RuSbO4 (I41md) by r2SCAN → rms vibrational amplitude of ruthenium along a single axis at T = 0 K 0.028 Å, rms vibrational amplitude of antimony along a single axis at T = 0 K 0.028 Å, rms vibrational amplitude of oxygen along a single axis at T = 0 K 0.052 Å
SrBiFeTiO6 (R3), at 300 K by r2SCAN+U → single-grain lattice thermal conductivity κl (a axis, 100 nm grain) 2.1 W/(m K), intragranular κ_lat along the b axis (grain size 100 nm) 2.1 W/(m K), phonon thermal conductivity in the c direction inside one 100 nm grain 1.8 W/(m K)
germanium disulphide (GeS2) (P42/nmc), at 300 K by r2SCAN+rVV10 → phonon frequency below which 50% of the heat is carried 78 cm^-1, phonon frequency below which 90% of the heat is carried 148 cm^-1
MgZn2Te3 (Cc) by r2SCAN → large-polaron binding energy for holes 19 meV, Fröhlich polaron binding energy Ep (electron) 10 meV
Mg2Ge2As3P (C2) by r2SCAN + spin-orbit coupling → intrinsic conductivity normalised by the scattering time τ along the axis of highest σ at 900 K 0.0011 ×10¹⁸ per Ω m s, second-largest principal value of intrinsic σ/τ at 900 K 0.00098 ×10¹⁸ per Ω m s, smallest principal value of intrinsic σ/τ at 900 K 0.00094 ×10¹⁸ per Ω m s
NaMnSb (P4/nmm), at 300 K by r2SCAN → median mean free path Λ of thermal energy carriers 27 nm, median group velocity vg of the heat carriers 1.9 km s⁻¹, median relaxation time of heat-carrying phonons 13 ps
AgMn3O8 (C2/m) by r2SCAN+U (remark: may be too low, without LO-TO splitting) → highest phonon frequency ω_max 864 cm^-1
h-boron nitride by r2SCAN+rVV10 → average volume per atom 9 Å^3/atom [experiment: volume = 9.04 Å³/atom (diffraction)]
indium sesquitelluride (In2Te3) (Cc) by HSE06 + spin-orbit coupling → intrinsic conductivity normalised by the scattering time τ along the axis of highest σ at 600 K 0.00014 ×10¹⁸ per Ω m s, intrinsic conductivity normalised by the scattering time τ along the axis of highest σ at 900 K 0.0070 ×10¹⁸ per Ω m s, second-largest principal value of intrinsic σ/τ at 600 K 0.00011 ×10¹⁸ per Ω m s, second-largest principal value of intrinsic σ/τ at 900 K 0.0058 ×10¹⁸ per Ω m s, smallest principal value of intrinsic σ/τ at 600 K 9.3e-05 ×10¹⁸ per Ω m s, smallest principal value of intrinsic σ/τ at 900 K 0.0052 ×10¹⁸ per Ω m s
Sr2CuO2Cl (R-3m) by r2SCAN → αe 2.51, polaron binding energy for electrons 93 meV, electron-polaron mass m_pol 1.1 m_e, valence-band Fröhlich constant 13.6, mean longitudinal optical phonon energy 36 meV
GeAsSe (C2/m) by r2SCAN + spin-orbit coupling (remark: The undoped crystal's own electrons and holes change the coefficient by 10 μV/K or more up to 10¹⁸ per cm³ at 600 K and up to 10¹⁹ at 900 K, and the second set's often at heavier doping and lower temperature too. Those values, of which some even have their sign reversed, hang on the gap, and on giving electrons and holes the same relaxation time. r2SCAN usually makes a gap too narrow. HSE06 gives these bands a gap of 1.06 eV) → intrinsic S at 600 K -87 μV/K, intrinsic S at 900 K -95 μV/K
matlockite-type barium fluoride iodide (P4/nmm), at 600 K by r2SCAN+rVV10 → κph 1.0 W/(m K), isotopically pure lattice thermal conductivity 1.0 W/(m K), polycrystalline lattice thermal conductivity (100 nm grain size) 0.92 W/(m K), thermal diffusivity due to phonons 0.72 mm²/s, volumetric specific heat at constant volume 1.44 MJ/(m³ K), anharmonic linewidth/frequency (heat-capacity-weighted, %) 6.8
CH3CsN2O (P212121), p-type transport by r2SCAN + spin-orbit coupling (remark: The holes are so heavy that they may hop rather than move in bands, which the calculation assumes) → Seebeck coefficient S at T = 900 K and doping concentration 1e+18 cm⁻³ 824 μV/K, Seebeck coefficient S at T = 900 K and doping concentration 1e+19 cm⁻³ 626 μV/K, Seebeck coefficient S at T = 900 K and doping concentration 1e+20 cm⁻³ 427 μV/K, Seebeck coefficient S at T = 900 K and doping concentration 1e+21 cm⁻³ 228 μV/K
ullmannite-type IrSbSe (P213) by r2SCAN → largest linear electro-optic coefficient 0.12 pm/V, maximum n³r 7.38 pm/V, largest n³r divided by the dielectric constant along the field 0.36 pm/V, refractive index n 3.987
BiSiTe3 (P-31m) by r2SCAN+rVV10 → mean on-site interatomic force constant (IFC) for Bi 76 N/m, mean on-site interatomic force constant (IFC) for Si 198 N/m, mean on-site interatomic force constant (IFC) for Te 89 N/m
zirconium(IV) selenide (ZrSe2) (R-3m) by HSE06 + spin-orbit coupling → intrinsic S at 600 K -14 μV/K, intrinsic S at 900 K -44 μV/K